With hybrid DFT (HSE06), we obtain for Pr₄Ca₃C₂Br₁₀ in C2/m (remark: 4f levels left out) a computed band gap of 2.42 eV.
Calculations on La₇Ti₈Sb₈O₄₈Te in P1 with hybrid DFT (HSE06) yield a computed band gap of 1.33 eV.
Calculations on HgZn3Te4 in I-42m with hybrid DFT (HSE06) yield a computed band gap of 1.55 eV.
Calculations on Hg₄Ti₅ in I4/mmm with DFT (r2SCAN) yield a computed band gap of 0.00 eV.
With hybrid DFT (HSE06), we obtain for BeMg₂O₃ in C2/c a computed band gap of 5.79 eV.
Calculations on TlRhO₄H₂ in P2₁ with hybrid DFT (HSE06) yield a computed band gap of 1.72 eV.
Calculations on BaZn(CN2)2 in I-42d with hybrid DFT (HSE06) yield a computed band gap of 5.05 eV.
With DD-r2SCANH with spin-orbit coupling, we obtain for zirconium trisulfide in P2₁/m a computed band gap of 2.28 eV. In the lab, it shows a band gap of 2.0 eV (roughly, at an unstated temperature).
Calculations on Cs8RaTi2O9 in P1 with hybrid DFT (HSE06) yield a computed band gap of 2.96 eV.
With hybrid DFT (HSE06), we obtain for K₂CaS₂O₈ in R-3m a computed band gap of 7.93 eV.
With DFT (r2SCAN), we obtain for Mg₂ThP₂ in P-3m1 a computed band gap of 0.00 eV.
Calculations on VGa₂₀Y₁₁O₄₈ in C2 with r2SCANh yield a computed band gap of 3.43 eV.
With DD-r2SCANH with spin-orbit coupling, we obtain for ZnB4O7 in Cmcm a computed band gap of 9.64 eV.
Calculations on ordered SnTe₀.₁₂₅S₀.₈₇₅ in R3 with hybrid DFT (HSE06) yield a computed band gap of 1.24 eV.
Calculations on Mo₃Al₂MgPbO₁₁ in P6₃mc with DFT (r2SCAN) yield a computed band gap of 1.40 eV.
Calculations on Ir₂SnTe₂S in Pm with hybrid DFT (HSE06) yield a computed band gap of 0.48 eV.